orthorhombic SrHfO3 in #62 by r²SCAN+D3 → lattice parameter along the a axis 5.782 Å, unit-cell parameter b 8.143 Å, c-axis length 5.754 Å [lab value: a = 4.069 Å (perovskite, pseudocubic one-formula cell, on the paper's own axes)]
Ni3TeO6 in #146 by rev-vdW-DF2 → cell volume per atom 10.5 A^3/atom [lab value: volume 10.34 Å³/atom (diffraction)]
LiMgVO4 in #63 by r²SCAN+rVV10 → energy required to separate the solid into free neutral atoms 5.59 eV per atom
Nd2Zr2O7 in #227 by revPBE+D3 (remark: without LO-TO splitting) → top zone-centre optical mode 741 cm-1
Tl3AsSe3 in #160 by SCAN → cell volume per atom 29.8 A^3/atom [lab value: volume 28.50 Å³/atom (diffraction)]
hedenbergite (CaFeSi2O6) by rev-vdW-DF2 → isotropic shear modulus 58.7 GPa, effective isotropic Young modulus Y 152 GPa, Poisson's ratio (polycrystalline average) 0.291, elastic constant C11 230 GPa, elastic constant C12 92.9 GPa, elastic constant C13 69.7 GPa [lab value: shear modulus 61 GPa (hedenbergite, single crystal, 298 K, isotropic aggregate value)]
Bi4GeTe7 in #164 by B3LYP (remark: it relaxed far from the starting structure) → E_f -0.18 eV per atom [lab value: formation enthalpy -231.7 kJ/mol, or -0.2001 eV/atom (powder, 298 K, EMF of concentration cells)]
Zn2Te3O8 in #15 by revPBE+D3 → cell volume per atom 14.7 A^3/atom [lab value: volume 14.82 Å³/atom (diffraction)]
TmAu2 in #139 by vdW-DF-cx → cell volume per atom 19.6 A^3/atom [lab value: volume 19.69 Å³/atom (diffraction)]
B20 CoSi by OFR2 → lattice parameter along the a axis 4.384 Å [lab value: a = 4.44 Å (FeSi type (B20))]
LuCd4O(BO3)3 in #8 by PBE+D3 → E_f -2.04 eV per atom
Cs2Sb in Pnma by PBE (remark: it relaxed far from the starting structure) → E_f -0.41 eV per atom
rhombohedral Cs4PbBr6 by PBE+D3 → lattice parameter along the a axis 13.729 Å, c-axis length 17.326 Å [lab value: a = 13.719, c = 17.308 Å (trigonal zero-dimensional halide, powder, 298 K, hexagonal setting, synchrotron XRD)]
cubic perovskite KCoF3 by HSE06+D3 (remark: without LO-TO splitting) → top zone-centre optical mode 441 cm-1 [lab value: highest zone-centre phonon 422.9 cm⁻¹ (infrared reflectivity fit)]
c-BP by r²SCAN+D3 → static relative permittivity 8.8 [lab value: static permittivity 11 (cubic, 298 K)]
SrSn2Se4 in #43 by HSEsol (remark: it relaxed far from the starting structure) → E_f -0.92 eV per atom
Tl3CuNb2Se12 in #14 by r²SCAN0 → cell volume per atom 27.9 A^3/atom [lab value: volume 26.09 Å³/atom (175 K, diffraction)]
CdSb-type ZnAs by BEEF-vdW → cell volume per atom 20.7 A^3/atom [lab value: volume 19.46 Å³/atom (100 K, diffraction)]
BaFeF4 in Cmc21 by PBE+D3 → cell volume per atom 15.4 A^3/atom [lab value: volume 15.33 Å³/atom (diffraction)]
pyrite-type NiSe2 in Pa-3 by HSEsol → cell volume per atom 17.9 A^3/atom [lab value: volume 17.67 Å³/atom (diffraction)]
NaCl-type LiI by r²SCAN+rVV10 (remark: of the electrons alone, at long wavelengths) → index of refraction 1.97, n_max − n_min 0.000 [lab value: refractive index 1.955 (NaCl type, at 589 nm, 291 K)]
ScNi in #221 by BEEF-vdW → cell volume per atom 16.0 A^3/atom [lab value: volume 15.94 Å³/atom (diffraction)]
TiAu2 in #139 by B3LYP → spin moment per Ti atom 0.92 Bohr magnetons
Ag6Mo10O33 in #2 by r²SCAN+D3 → lattice parameter along the a axis 7.506 Å, unit-cell parameter b 8.119 Å, c-axis length 11.222 Å, interaxial angle alpha 83.21 °, β 77.37 °, unit cell angle ∠(a, b) 74.42 °